Compound	Space group	System	Functional	Volume [Å³ per atom]	measured
CrF4	P21/c	-	r2SCAN+U	12.2	CrF4 (C2/c): volume = 12.42 Å³/atom (diffraction)
beta-Ga2Se3	Cc	-	rev-vdW-DF2	25.1	volume = 24.56 Å³/atom (diffraction)
LaUS3	Pnma	-	r2SCAN	24.0	-
Sc5ZnSb3	P6_3/mcm	-	PBEsol	20.7	-
U2ReH6	Fm-3m	spin-paired calculation	PBE	9.8	-
A7 P	-	-	r2SCAN+rVV10	15.8	P (Cmce): volume = 19.03 Å³/atom (293 K, diffraction)
TiVSb	P6_3/mmc	-	r2SCAN	17.8	-
CoGeF8	P-1	-	r2SCAN+U	12.2	-
CaV2O6	C2/c	-	r2SCAN+rVV10	11.8	-
Na4ICl3	P6_3/mmc	-	PBE	31.7	-
IrAsTe2Cl	P2_1	-	r2SCAN+D4	24.3	-
PdClF	I4_1	-	r2SCAN+rVV10	17.9	-
LiCuGaSe3	Cc	-	r2SCAN	22.2	-
LiSr2H4	I4/mmm	-	r2SCAN	14.0	-
Na2LiAuO2	Fmmm	-	r2SCAN	15.9	-
Sc5Ni4Sb5	I-4	-	PBE	20.2	-